Calculated properties

Task: estimate the GFN1-xTB (tight binding) result for Ge (P43212).
Answer: volume 22.4 Å³ per atom
Experiment gives Ge (P43212) a volume of 20.45 Å³/atom (diffraction).

Q: What does DFT-PBEsol give for Au1 Se2 Tl1 (I-4m2) (+0.5% biaxial strain parallel to (001))?
A: The volume is 24.5 Å³ per atom.

Task: estimate the GFN1-xTB (tight binding) result for gallium monoarsenide (P6_3/mmc) (fixed AlAs cell) (remark: doubtful: it relaxed to a cell whose proportions differ from the given one's by over 8%; without LO-TO splitting).
Answer: highest zone-center phonon 189 cm⁻¹
Experimentally, unstrained GaAs (F-43m) has a highest zone-centre phonon of 268.2 cm⁻¹ (far-infrared ellipsometry).

Task: estimate the DFT (LDA) result for hcp elemental magnesium (P6_3/mmc) (hexagonal close-packed starting structure) (remark: doubtful).
Answer: mean Fermi velocity 9.386 10⁵ m/s

Q: What does MACE-MPA-0 (machine-learned potential) give for Mo2 Ta1 W1 (Cmm2)?
A: The lowest optical phonon at the zone centre (negative if imaginary) is 98.13 cm⁻¹.

Task: estimate the SevenNet-l3i5 (machine-learned potential) result for Hf1 In2 O6 Zn1 (R-3).
Answer: formation energy -2.02 eV per atom

Q: What does DFT (r2SCAN) give for Ni3O4 (Fd-3m) (+1% biaxial strain in the (001) plane)?
A: The density of states within about 0.4 eV of the Fermi level is 0.612 states/eV per atom, the energy relative to the unstrained cell is 1.298 meV/atom and the mean in-plane stress, positive in tension is 2.129 GPa.

Q: What does EAM (force field) give for Ag4Cu3Al (Pmm2) (+3% biaxial strain in the (100) plane)?
A: The energy relative to the unstrained cell is 14.53 meV/atom and the mean in-plane stress, positive in tension is 4.986 GPa.

Task: estimate the BLYP result for Si7 Sn1 (P3m1).
Answer: calculated band gap 0.00 eV

Q: What does GW (G₀W₀@PBE) give for zinc blende boron nitride (-2.4% biaxial strain parallel to (001), zero out-of-plane strain)?
A: The calculated band gap is 5.90 eV.
As measured, unstrained BN (zincblende, F-43m) has a band gap of 6.4 eV (300 K, indirect).

Task: estimate the MACE-MPA-0 (machine-learned potential) result for N2 Ta1 Ti1 (Amm2).
Answer: bulk modulus 327 GPa

Task: estimate the EAM (force field) result for L12 AuCu3 (Pm-3m).
Answer: volume 13.2 Å³ per atom
As measured, AuCu3 (Pm-3m) has a volume of 13.08 Å³/atom (diffraction).

Q: What does DFT (r2SCAN) give for tungstia (Cmcm)?
A: The volume is 14.0 Å³ per atom.
When WO3 (P21/c) is measured, the volume is 13.22 Å³/atom (diffraction).

Task: estimate the PET-OMat-S (machine-learned potential) result for C1 N1 Ti1 W1 (R3m) (remark: without LO-TO splitting).
Answer: highest zone-center phonon 702 cm⁻¹

Q: What does DFT (LDA) give for Cl1 Sb1 Si1 (P3m1)?
A: The volume is 24.0 Å³ per atom.

Q: What does PET-OMat-S (machine-learned potential) give for C4 Hf1 Nb1 Ta2 (Cmmm) (uniaxial strain ∥ [100]: -3%)?
A: The volume is 11.4 Å³ per atom.